Calculated properties

- Ni2CrMg5O8 (#123): MACE-MPA-0 (machine-learned potential) wavenumber of the lowest-lying optical phonon at the Brillouin zone centre (negative if imaginary) 147.2 1/cm
- PtCr (#51): BEEF-vdW theoretical bandgap energy 0.00 eV
- AlVCo (#107): DFT-LDA (remark: doubtful: it includes the strain energy of another functional's geometry) E_f -0.36 eV atom⁻¹
- L10 CoPt (P4/mmm), +1% uniaxial strain along [001], other dimensions held: EAM (force field) energy relative to the unstrained structure 1.053 meV atom⁻¹, σ (uniaxial, tension positive) 2.620 GPa
- Ni4MoTi3 (#166): DFT (r2SCAN) crystal density 7.404 g/cm³, nearest-neighbor distance averaged over all atoms 2.429 Å, unit-cell parameter a 4.164 Å, unit-cell parameter c 21.25 Å, mean radius of the first coordination shell around the nickel site 2.685 Å
- Li2ThN2 (P-3m1): DFT (r2SCAN) E_f -1.21 eV atom⁻¹
- MnHf3Sc3TeSe (#174), NM calculation: DFT (PBEsol) electronic density of states near the Fermi level (within about 0.4 eV) 0.989 states/eV per atom, ΔE vs. FM start 13.91 meV per Mn atom
- Al4Cu4NiCo (#8), -0.5% [001] uniaxial strain: PET-OMat-S (machine-learned potential) energy relative to the unstrained structure 0.102 meV atom⁻¹, σ (uniaxial, tension positive) -0.497 GPa
- C24H12 (#14), at a pressure of 6 GPa: M06-2X theoretical bandgap energy 4.67 eV [lab value: C24H12 (P21/c): optical gap = 2.8 eV (film, 100 nm, electron energy-loss spectroscopy)]
- Sr2GaTaO6 (I4/m): WC (remark: doubtful: it includes the strain energy of another functional's geometry) E_f -2.85 eV atom⁻¹
- Zr2Hf2S5Te3 (#6), -2.4% [001] uniaxial strain: HSE06+D3(BJ) theoretical bandgap energy 0.00 eV
- CuGe2P3 (#44): PET-OMAD-S (machine-learned potential) bulk elastic modulus 87 GPa [lab value: CuGe2P3 (alloy, F-43m): bulk modulus = 86.7 GPa]